We ran HSE06 on Na2TiTeO6 in R3 (-2.4% biaxial strain in the (0001) plane) and found that its softest optical mode frequency at q = 0 (negative if unstable) is 162.3 cm^-1.

When In7AlP8 in R3m is calculated with PBEsol (remark: without LO-TO splitting), the highest optical phonon frequency at Γ is 433 cm^-1.

When CdZn4O5 in R3m (+1% equibiaxial strain in (0001)) is calculated with MACE-MPA-0 (machine-learned potential), the elastic strain energy is 1.545 meV/atom and the mean in-plane stress (negative in compression) is 1.847 GPa.

When GaGe2Sb in I-42d is calculated with HSE06, the softest optical mode frequency at q = 0 (negative if unstable) is 65.32 cm^-1.

When AgZn2GaS4 in I-42m is calculated with r²SCAN+D4, the atomic volume is 20 Å^3/atom.

When In7Pb2 in P-31m is calculated with HSE12s+SOC, the theoretical bandgap energy is 0.0 eV.

When HfIrCoAl in F-43m is calculated with MN12-SX, the density of states within about 0.2 eV of the Fermi energy is 0.186 states/eV per atom, the spin polarisation in the vicinity of the Fermi level is 100 % and the maximum local spin moment is 1.590 μB.

We ran WC on ZnCdHg2SeS2Te in Pm (remark: doubtful: it includes the strain energy of another functional's geometry) and found that its ΔE_mix vs. Pm Cd2Hg2SeS2Te and Pm Zn2Hg2SeS2Te is 1.860 meV/atom.

We ran vdW-DF-C09 on Cu3NbSe3Te in R3m and found that its ΔHf is -0.3 eV/atom.

When half-Heusler ErPtBi (using the ErPtSb cell parameters) is calculated with WC, the density of states within about 0.2 eV of the Fermi energy is 5.901 states/eV per atom, the avg. Fermi velocity vF is 0.381 10⁵ m/s, the spin polarisation in the vicinity of the Fermi level is -94.76 % and the maximum local spin moment is 2.591 μB.

When TaAl3 in P63/mmc is calculated with r²SCAN, the atomic volume is 16 Å^3/atom. In the lab, TaAl3 (I4/mmm) shows a volume of 15.75 Å³/atom (293 K, diffraction).

When BaSrZnMoO6 in F-43m is calculated with DD-PBE0, the theoretical bandgap energy is 4.0 eV.

We ran GFN1-xTB (tight binding) on GaAl2BAs4 in R3m and found that its compression modulus is 80 GPa.

When BaSrSi4 in Immm is calculated with r²SCAN+D3(BJ)+SOC, the atomic volume is 24 Å^3/atom.

When Sn7C in P-43m is calculated with PET-MAD-S 1.6 (machine-learned potential), the softest optical mode frequency at q = 0 (negative if unstable) is 50.51 cm^-1.

We ran r²SCAN on ZnLaPtAu in R3m and found that its density ρ is 11.53 g/cm3, its average nearest-neighbor distance is 2.770 Å, its unit-cell edge length a is 4.448 Å, its length of lattice vector c is 15.04 Å and its average distance from the Zn site to its 6 nearest neighbors is 2.667 Å.